| crystal | space group | system | observed | functional | remark | volume [Å³/atom] |
|---|---|---|---|---|---|---|
| monoclinic SbTeSe4 | C2/m, No. 12 | R-3m-type ordering | - | r2SCAN+D3(BJ) | - | 27.0 |
| cubic Lu3ScSb4 | Pm-3m, No. 221 | [111] axis strained uniaxially by -3% | - | GGA-PBEsol | - | 26.2 |
| Nb3HfO8 | Pmmm | +2% uniaxial strain along [100] | - | PET-OMAD-S (machine-learned potential) | - | 11.9 |
| Co2Ni | Pnma | - | - | r2SCAN meta-GGA | - | 10.6 |
| rhombohedral Hg2Mg3Te5 | R3m, No. 160 | - | - | r2SCAN meta-GGA | - | 34.4 |
| monoclinic CdBr3 | C2, No. 5 | - | - | vdW-DF2 | doubtful: it relaxed to a cell whose proportions differ from the given one's by over 8% | 36.9 |
| BaIn2O4 | P21/m | - | BaIn2O4 (P21/c): volume 14.68 Å³/atom (diffraction) | GGA-PBEsol | - | 15.6 |
| orthorhombic MgAgCd2Te4 | Ama2, No. 40 | - | - | r2SCAN meta-GGA | - | 33.9 |
| cubic Sr2ScNbO6 | Fm-3m, No. 225 | - | - | LAK | - | 13.8 |
| cubic AgAuSn | F-43m, No. 216 | - | - | r2SCAN meta-GGA | - | 22.4 |
| monoclinic In6PN2Sb3 | Cm, No. 8 | - | - | r2SCAN meta-GGA | - | 26.5 |
| trigonal SrCoPdO6 | P312, No. 149 | - | - | PET-OMat-S (machine-learned potential) | - | 13.4 |
| FeGaSn | Pmmm | - | - | GGA-PBEsol | not the ground state; doubtful | 16.7 |
| cubic hafnium oxysulfide (HfOS) | P2_13, No. 198 | [001] axis strained uniaxially by -3% | - | PET-OMat-S (machine-learned potential) | - | 15.2 |
| PtCo3Ge2 | P-6m2 | - | - | r2SCAN meta-GGA | - | 12.9 |
| trigonal PbSi5C3Ge3 | P3m1, No. 156 | - | - | PET-MAD-S 1.6 (machine-learned potential) | - | 15.8 |
| monoclinic In4P2BiSb | Pm, No. 6 | - | - | PET-MAD-S 1.6 (machine-learned potential) | - | 30.7 |
| Cr2Pd3Pt3 | Fmmm | spins alternating (010) planes | - | GGA-PBEsol | - | 14.3 |
| trigonal Cd2Al2Se3Te2 | P-3m1, No. 164 | (0001)-plane biaxial strain: +3% | - | rev-vdW-DF2 | - | 28.7 |
| SrTiF6 | R-3m | - | - | DFT-LDA | - | 11.9 |
| cubic silicon tetrachloride (SiCl4) | I-43m, No. 217 | P = 0.5 GPa | - | r2SCAN+D3(BJ) | - | 29.9 |
| tetragonal ZnCd3S4 | I-42m, No. 121 | - | - | r2SCAN meta-GGA | - | 23.8 |
| B2 NiMn | Pm-3m | +0.5% biaxial strain in the (001) plane | unstrained NiMn (Pm-3m): volume 13.23 Å³/atom (diffraction) | MEAM (force field) | - | 11.6 |
| cubic Sc2PdZn | Fm-3m, No. 225 | - | - | rev-vdW-DF2 | - | 18.1 |